Pd15P2 (R-3): theory against experiment

Volume
- calculated, r2SCAN+rVV10: 14.74 Å³/atom
- calculated, r²SCAN: 14.95 Å³/atom
- expt.: 14.65 Å³/atom (diffraction)